Computed values

Al$_{2}$Ga$_{2}$PAs$_{3}$ [Pm, no. 6]
functional: GFN1-xTB (tight binding)
lowest q = 0 optical phonon frequency ν$_{opt}$ (minus sign if imaginary): 59.40 cm^-1

TiN (titanium mononitride), uniaxial [001] strain of +2%
functional: PBE+D3(BJ)-ATM
lowest q = 0 optical phonon frequency ν$_{opt}$ (minus sign if imaginary): 471.6 cm^-1

NbZrSi$_{2}$O$_{8}$ [I-4, no. 82]
functional: MACE-MPA-0 (machine-learned potential)
lowest q = 0 optical phonon frequency ν$_{opt}$ (minus sign if imaginary): 175.5 cm^-1

LiBiO$_{3}$ (lithium bismuthate) [R-3c, no. 167]
functional: DFT (PBE)
lowest q = 0 optical phonon frequency ν$_{opt}$ (minus sign if imaginary): -156.9 cm^-1

TiCoBi [F-43m, no. 216]
functional: MACE-MPA-0 (machine-learned potential)
lowest q = 0 optical phonon frequency ν$_{opt}$ (minus sign if imaginary): 210.4 cm^-1

MgVO$_{3}$ [Pm-3m, no. 221]
functional: CHGNet 0.3.0 (machine-learned potential)
lowest q = 0 optical phonon frequency ν$_{opt}$ (minus sign if imaginary): -303.8 cm^-1

Na2Be2O3 [P21/c], +1.12% shear strain between [001] and [010]
functional: DFT (PBEsol)
lowest q = 0 optical phonon frequency ν$_{opt}$ (minus sign if imaginary): 99.78 cm^-1

LuGa$_{3}$Te$_{4}$ [I422, no. 97]
functional: PET-OMat-S (machine-learned potential)
lowest q = 0 optical phonon frequency ν$_{opt}$ (minus sign if imaginary): -70.81 cm^-1

MoSi2-type Hf$_{2}$Cu, uniaxial [001] strain of +2.4%
functional: DFT (PBE)
lowest q = 0 optical phonon frequency ν$_{opt}$ (minus sign if imaginary): 119.9 cm^-1

RbAgF3 [Pm-3m], +1% uniaxial strain along [111], other dimensions held
functional: r2SCAN meta-GGA
lowest q = 0 optical phonon frequency ν$_{opt}$ (minus sign if imaginary): 73.27 cm^-1

Pd$_{3}$Ag$_{3}$Sn$_{2}$ [Pmm2, no. 25]
functional: MACE-MPA-0 (machine-learned potential)
lowest q = 0 optical phonon frequency ν$_{opt}$ (minus sign if imaginary): 55.01 cm^-1

HfTe$_{2}$ (hafnium ditelluride) [P-3m1, no. 164]
functional: DFT-LDA
lowest q = 0 optical phonon frequency ν$_{opt}$ (minus sign if imaginary): 103.4 cm^-1

fluorite calcium fluoride, uniaxial [001] strain of +2%
functional: DFT (PBEsol)
lowest q = 0 optical phonon frequency ν$_{opt}$ (minus sign if imaginary): 245.9 cm^-1
mean electronic dielectric constant ε$_{∞}$: 2.306
experiment: unstrained CaF2 (Fm-3m): electronic permittivity = 2.05

Ge$_{2}$SnS$_{2}$Te [Imm2, no. 44]
functional: PET-OMat-S (machine-learned potential)
lowest q = 0 optical phonon frequency ν$_{opt}$ (minus sign if imaginary): -136.5 cm^-1

TaNbC$_{2}$ [Pmm2, no. 25]
functional: PET-OMat-S (machine-learned potential)
lowest q = 0 optical phonon frequency ν$_{opt}$ (minus sign if imaginary): 91.32 cm^-1

HfPt$_{3}$Si$_{4}$ [Pm, no. 6]
functional: PET-OMAD-S (machine-learned potential)
lowest q = 0 optical phonon frequency ν$_{opt}$ (minus sign if imaginary): 52.86 cm^-1

LiPdGa$_{2}$ [Fm-3m, no. 225], (001) biaxial strain, ε$_{∥}$ = +2.4%, ε$_{⊥}$ = 0
functional: DFT (PBEsol)
lowest q = 0 optical phonon frequency ν$_{opt}$ (minus sign if imaginary): 125.1 cm^-1

Bi$_{2}$O$_{2}$Se (bismuth oxyselenide) [I4/mmm, no. 139], uniaxial [001] strain of +1.5%
functional: DFT (PBEsol)
lowest q = 0 optical phonon frequency ν$_{opt}$ (minus sign if imaginary): 52.24 cm^-1

TiTaCo$_{2}$ [P4/mmm, no. 123]
functional: SevenNet-0 (machine-learned potential)
lowest q = 0 optical phonon frequency ν$_{opt}$ (minus sign if imaginary): 54.66 cm^-1

hcp Cu [P63/mmc]
functional: r2SCAN meta-GGA
lowest q = 0 optical phonon frequency ν$_{opt}$ (minus sign if imaginary): 111.2 cm^-1

SnSiO4 [C2]
functional: MACE-MPA-0 (machine-learned potential)
lowest q = 0 optical phonon frequency ν$_{opt}$ (minus sign if imaginary): 45.12 cm^-1

CsAgO [Cmcm, no. 63]
functional: MACE-MPA-0+D3(BJ) (machine-learned potential)
lowest q = 0 optical phonon frequency ν$_{opt}$ (minus sign if imaginary): 23.27 cm^-1

Al$_{2}$AsSb [R3m, no. 160], -1.5% (0001) biaxial strain
functional: DFT (PBE)
lowest q = 0 optical phonon frequency ν$_{opt}$ (minus sign if imaginary): 59.01 cm^-1

type-VIII clathrate silicon
functional: DFT (PBE)
lowest q = 0 optical phonon frequency ν$_{opt}$ (minus sign if imaginary): 117.7 cm^-1
mean electronic dielectric constant ε$_{∞}$: 12.03
experiment: Si (Fd-3m): electronic permittivity = 12

cubic tungstic oxide, -1.5% (001) biaxial strain
functional: DFT (PBEsol)
lowest q = 0 optical phonon frequency ν$_{opt}$ (minus sign if imaginary): -317.7 cm^-1

RhCo [P-6m2, no. 187], (10-10) biaxial strain, ε$_{∥}$ = +2.4%, ε$_{⊥}$ = 0
functional: DFT (PBEsol)
lowest q = 0 optical phonon frequency ν$_{opt}$ (minus sign if imaginary): 145.4 cm^-1

Ti$_{4}$Ge$_{3}$C [P-43m, no. 215]
functional: PET-MAD-S 1.6 (machine-learned potential)
lowest q = 0 optical phonon frequency ν$_{opt}$ (minus sign if imaginary): -73.11 cm^-1

NbVSe$_{5}$ [Pmn2$_{1}$, no. 31]
functional: PET-OMAD-S (machine-learned potential)
remark: doubtful: it relaxed to a cell whose proportions differ from the given one's by over 8%
lowest q = 0 optical phonon frequency ν$_{opt}$ (minus sign if imaginary): 22.39 cm^-1

AlGaS3 [R32]
functional: MACE-MPA-0 (machine-learned potential)
lowest q = 0 optical phonon frequency ν$_{opt}$ (minus sign if imaginary): 75.61 cm^-1

SnPb$_{3}$Te$_{4}$ [R3m, no. 160]
functional: optB88-vdW
lowest q = 0 optical phonon frequency ν$_{opt}$ (minus sign if imaginary): 23.14 cm^-1

GeTi$_{2}$SnO$_{6}$ [Fm-3m, no. 225]
functional: SevenNet-l3i5 (machine-learned potential)
lowest q = 0 optical phonon frequency ν$_{opt}$ (minus sign if imaginary): -261.6 cm^-1

TaNbN$_{2}$ [P4/mmm, no. 123]
functional: SevenNet-l3i5 (machine-learned potential)
lowest q = 0 optical phonon frequency ν$_{opt}$ (minus sign if imaginary): -170.3 cm^-1